Computed values

With r2SCANh, we obtain for rock-salt EuO a C33 of 208 GPa, a C44 of 55.3 GPa and a C66 of 55.3 GPa. As measured, EuO (Fm-3m) has a C44 of 54 GPa (ultrasonic velocity).

Calculations on hexagonal close-packed Tl with vdW-DF3-opt2 yield a K_0 of 32 GPa. When it is measured, the bulk modulus is 35.9 GPa (300 K).

Calculations on BaGa₂Ge₂O₈ (P2₁/c, monoclinic) with HSE yield a calculated bandgap of 5.33 eV.

With GGA-PBEsol, we obtain for ICl (P2₁/c, monoclinic) a heat of formation of -0.20 eV/atom. As measured, it has a formation enthalpy of -8.44 kcal/mol (α, 298 K).

With r²SCAN, we obtain for C15 TaCo₂ a cohesive energy per atom of 5.87 eV/atom.

With vdW-DF2, we obtain for cubic Laves phase GdPt₂ a spin contribution to the Gd magnetic moment of 6.90 Bohr magnetons.

With r2SCAN0, we obtain for NdPO4 (P21/c) (remark: of the electrons alone, at long wavelengths) a refractive index n of 1.75 and a birefringence magnitude of 0.0586. As measured, it has a refractive index of 1.795 (monazite, at 589 nm, middle principal value, natural mineral).

With PBE0, we obtain for Mn₂ZnAs₂ (P3̄m1, trigonal) a mean atomic volume of 20.4 Å³ per atom. Experimentally, Mn2ZnAs2 (P-3m1) has a volume of 19.13 Å³/atom (diffraction).

Calculations on CuHg(SeO₃)₂ (P2₁/c, monoclinic) with PBE0 yield a mean atomic volume of 15.3 Å³ per atom. In experiments on CuHg(SeO3)2 (P21/c), the volume is 14.51 Å³/atom (293 K, diffraction).

With r²SCAN, we obtain for wulfenite (PbMoO4) (I41/a) a lattice parameter a of 5.458 Å and a lattice parameter c of 12.068 Å. Measurements on PbMoO4 (I41/a) find a = 5.436 Å (tetragonal).

With PBE+U, we obtain for CuFeS2 (I-42d) a total magnetic moment per atom of 0.75 μ_B/atom.

Calculations on spinel CdIn2O4 (Fd-3m) with SCAN yield a lattice parameter a of 9.181 Å. Experimentally, it has a = 9.166 Å (spinel, powder).

Calculations on CuSO₄ (Pnma, orthorhombic) with r²SCAN yield a spin contribution to the Cu magnetic moment of 0.70 Bohr magnetons. As measured, it has an ordered moment of 0.8 μB (CuSO4 type, for Cu, neutron diffraction).

With GGA-PBE, we obtain for hcp Hf (P6₃/mmc, hexagonal) a longitudinal sound speed of 3.72 km/s, a shear-wave speed of 2.06 km/s and a Debye characteristic temperature of 242 K. When Hf (P63/mmc) is measured, the longitudinal speed of sound is 3840 m/s (polycrystal), the transverse speed of sound is 2000 m/s, or 2 km/s (hcp) and the Debye temperature is 260 K (calorimetric).

Calculations on NaCl-type ThC with GGA-PBE yield a heat of formation of -0.28 eV/atom. In the lab, it shows a formation enthalpy of -123.8 kJ/mol (298 K, standard enthalpy of formation).

With r2SCAN0, we obtain for sylvanite (AgAuTe₄) a calculated bandgap of 0.90 eV. In the lab, it shows a band gap of 0 eV (metallic, no gap).